Simulation summary

Compound	Symmetry	Case	measured	Method	Remark	Result
beta-Li₃Sb	-	shear strain of +3.6% between the [110] and [001] directions	-	DFT (r2SCAN)	-	minimum optical phonon frequency ω_min at the Γ point (imaginary modes negative) 145.0 cm^-1
monoclinic Cd₃Hg₃Se₂S₄	Cm, no. 8	-	-	PET-OMAD-S (machine-learned potential)	-	formation energy from the elements -0.39 eV atom⁻¹
CsAuS	Cmcm	-	-	DFT (r2SCAN)	-	calculated E_gap 2.18 eV
CsAgC2	P4/mmm	-	-	SevenNet-l3i5 (machine-learned potential)	-	mean atomic volume 31.5 A^3/atom
orthorhombic Y₂PtSi	Amm2, no. 38	-	-	rev-vdW-DF2	-	mean atomic volume 22.1 A^3/atom
hexagonal Cu₆MgAl	P-6m2, no. 187	-	-	DFT (r2SCAN)	-	formation energy from the elements -0.12 eV atom⁻¹
BeO2	Pa-3	-	-	DFT-PBEsol	-	minimum optical phonon frequency ω_min at the Γ point (imaginary modes negative) 375.0 cm^-1; average electronic part of the relative permittivity 3.839; static refractive index n(0) averaged over directions 1.959; refractive index difference ne − no 0.000
triclinic MnGeF₆	P-1, no. 2	-	-	hybrid DFT (HSE06)	-	mean atomic volume 13.9 A^3/atom
rhombohedral NaGaO₂	R-3m, no. 166	+2% (0001) biaxial strain	unstrained NaGaO2 (Pna21): volume = 13.12 Å³/atom (diffraction)	DFT (LDA)	-	mean atomic volume 10.2 A^3/atom
trigonal Ba₂CaTe₃	P-3m1, no. 164	-	-	SevenNet-l3i5 (machine-learned potential)	-	bulk modulus B0 30 GPa
rock-salt SiC	-	-	-	SevenNet-l3i5 (machine-learned potential)	-	ΔE (vs. P63mc phase) 744.5 meV/atom
monoclinic Cu₅Sn	C2, no. 5	-	-	PET-OMAD-S (machine-learned potential)	-	minimum optical phonon frequency ω_min at the Γ point (imaginary modes negative) 86.15 cm^-1
SrZnO2	R-3m	at 6 GPa	-	hybrid DFT (HSE06)	-	unit-cell parameter a 3.668 Å; cell length c 17.86 Å; mass per unit volume 4.429 g/cc; mean nearest-neighbour (NN) spacing 1.911 Å; minimum first-shell distance around Zn 1.729 Å; longest Zn bond length in the first coordination shell 1.729 Å
rhombohedral Cd₃HgSTe₃	R3m, no. 160	-	-	DFT-PBEsol	-	mean atomic volume 31.8 A^3/atom
monoclinic ZnGaAlS₂O₂	C2, no. 5	-2% (001) biaxial strain	-	DFT-PBEsol	-	minimum optical phonon frequency ω_min at the Γ point (imaginary modes negative) 101.9 cm^-1
rhombohedral MgBi₂ZrO₆	R-3, no. 148	-	-	DFT-PBEsol	doubtful	orientationally averaged effective hole mass (harmonic average) 1.689 m0